Computed values

crystal, symmetry, case, measured, theory, remark, result
Sr4Sb2O, I4mm, "(100) surface, 9.9 Å thick", -, AM05, doubtful: it includes the strain energy of another functional's geometry, specific surface energy 0.74 J/m2
Rh7In3, C2/m, "(110) surface, 7.7 Å film", -, vdW-DF-cx, -, DOS within ~0.2 eV of E_F 1.224 states/eV per atom
TlYSSe, P63mc, "(11-20) surface, 6.0 Å thick", -, PBEsol, -, valence band maximum below the vacuum level 4.34 eV
delafossite silver aluminate, R-3m, "Ga-on-Ag substitution, 1 out of 7", "undoped AgAlO2 (3-layer polytype, R-3m): band gap 3.2 eV (powder, diffuse reflectance)", PBEsol, -, calculated max. energy gap near E_F 1.092 eV; calculated HOMO-LUMO energy gap ΔE_HL 1.092 eV
W3Nb2Si3C8, P3m1, "Ga-on-Si substitution (site 1 of 3), 16.7% Ga-doped", -, HSE06, -, DOS within ~0.4 eV of E_F 0.316 states/eV per atom
TiSiO4, F-43m, "neutral Si-on-Ti antisite, 24-atom cell, from the pure elements", -, r²SCAN, -, E_f 1.15 eV
Ni8Zr5Ti3, I4/mmm, -, -, SevenNet-l3i5 (machine-learned potential), -, "stiffness matrix element C44 17.90 GPa; ω_max(Γ) of the simulation cell 227.6 cm⁻¹; energy of mixing ΔE_mix (reference states: NiTi and NiZr, both in space group I4/mmm) 34.48 meV per atom; Poisson's ratio (Hill) 0.431; longitudinal wave velocity of the polycrystalline aggregate 4.711 km s⁻¹; speed of sound (shear waves, polycrystal) 1.640 km s⁻¹"
Ga4P2SbAs, Pm, -, -, r²SCAN, -, calculated band gap 0.40 eV
Sn3Ti2S6Se4, P3m1, "neutral S vacancy (site 2 of 6), 45-atom supercell, referenced to the pure elements", -, MACE-MPA-0+D3(BJ) (machine-learned potential), -, E_f 2.24 eV
CuHgInTe3, Cm, -, -, PET-OMat-S (machine-learned potential), -, V/N 33.0 Å3/atom
Y-Cu-Ga compound Y2CuGa, Fm-3m, -, -, SevenNet-0 (machine-learned potential), -, lowest zone-center optical phonon frequency (negative if imaginary) 71.44 cm⁻¹
Ti-V-Mo compound TiVMo6, P4/mmm, "W-on-vanadium substitution, 1 out of 4", -, r²SCAN, -, DOS within ~0.4 eV of E_F 0.587 states/eV per atom
strontium ruthenium iron oxide (SrRuFeO6), P312, -, -, PET-OMat-S (machine-learned potential), -, V/N 14.0 Å3/atom
Ti3Zn3N, Fd-3m, "Mn substituting for Zn (12-fold site), 1 in 12", -, HSE06, -, DOS within ~0.4 eV of E_F 0.365 states/eV per atom; spin polarisation near the Fermi level 0.81 %; cell spin magnetic moment 4.021 μB; maximum site-projected spin moment 3.987 μB
Hf-Ta-V compound HfTa3V8, P3m1, -, -, r²SCAN, -, heat of formation -0.09 eV/atom
Co-Cu-Sn compound CoCu5Sn6, R-3, "(11-20) surface, 7.0 Å thick", -, HSE03, -, calculated band gap 0.00 eV
Ta11Nb, Cmmm, -, -, r²SCAN, -, V/N 18.1 Å3/atom
indium gallium antimonide (InGaSb2), Pmc21, "(110) surface, 11.6 Å thick", -, r²SCAN-L, -, valence band maximum below the vacuum level 4.62 eV
Mo2WGe3Si3, Cm, "Nb-on-Mo substitution (next to 6 Ge and 4 Si), 1 out of 6", -, PBEsol, -, "a 8.662 angstrom; cell length b 3.252 angstrom; c 9.773 angstrom; ⟨d_NN⟩ (dopant site, 10-fold coordination) 2.681 angstrom; ΔV_atom/V_atom 0.849 %"
copper indium oxide (Cu2InO4), I41/a, "neutral Cu-on-In antisite defect, 28-atom supercell", -, BEEF-vdW, -, DOS within ~0.4 eV of E_F 0.425 states/eV per atom; spin polarisation near the Fermi level 9.89 %; cell spin magnetic moment 1.024 μB; maximum site-projected spin moment 0.247 μB
La-In-Sn compound La14InSn, P4/mmm, "neutral La vacancy (site 5 of 5), 32-atom supercell", -, r²SCAN+SOC, -, DOS within ~0.4 eV of E_F 1.284 states/eV per atom
PtSSe, Cm, -, -, rVV10, -, DOS within ~0.4 eV of E_F 0.190 states/eV per atom; Voigt–Reuss–Hill shear modulus 31.49 GPa; VRH Young's modulus 78.11 GPa; Poisson's ratio (Hill) 0.240
copper nickel telluride (Cu3NiTe4), P-43m, -, -, r²SCAN, -, "Poisson's ratio (Hill) 0.327; longitudinal wave velocity of the polycrystalline aggregate 2.646 km s⁻¹; speed of sound (shear waves, polycrystal) 1.341 km s⁻¹; θ_D from elastic constants 155.2 K"
Ni-Ag-Cu-Al compound NiAgCu2Al6, Cm, "(010) surface, 8.2 Å thick", -, HSE06, -, DOS within ~0.2 eV of E_F 0.218 states/eV per atom